Simulation summary

[GGA-PBEsol] Rb2PtC6N6 (P-31m): static dielectric constant = 3.5
[GGA-PBEsol] RbSbTe2 (R3m) (remark: doubtful): static dielectric constant = 34.4
[GGA-PBEsol] RbSbF4 (C2): static dielectric constant = 7.3
[GGA-PBEsol] LuSc2InN4 (P2/m) (remark: doubtful): static dielectric constant = 52.7
[GGA-PBEsol] Na2Ge4O9 (Pca21): static dielectric constant = 10.5
[GGA-PBEsol] ordered Ge0.5Si0.5O2 (Pmmm): static dielectric constant = 12.9
[GGA-PBEsol] ZnSnS3 (R-3): static dielectric constant = 13.4
[GGA-PBEsol] CsAu (Pm-3m): static dielectric constant = 9.6
[GGA-PBEsol] UCdO4 (Cmmm), +0.8% uniaxial strain parallel to [001]: static dielectric constant = 15.2
[GGA-PBEsol] Rb2Pt3S4 (Fmmm), (001) biaxial strain, ε∥ = -3%, ε⊥ = 0: static dielectric constant = 9.6
[GGA-PBEsol] Sr2SiCN4 (C2/m), -2.4% biaxial strain in the (001) plane: static dielectric constant = 8.1
[r²SCAN] Sn3SiO8 (I-42m): static dielectric constant = 21.7
[GGA-PBEsol] parawollastonite-type CdSiO3, uniaxially strained by +2% along [010], zero transverse strain: static dielectric constant = 9.5
[GGA-PBEsol] rutile GeO2 (P42/mnm): static dielectric constant = 13.9 [lab value: static permittivity = 14.5 (single crystal, in the basal plane, infrared reflectance)]
[GGA-PBEsol] GaSbO4 (Pnc2) (remark: doubtful): static dielectric constant = 13.7
[GGA-PBEsol] RbLiPtF6 (P-31c): static dielectric constant = 4.9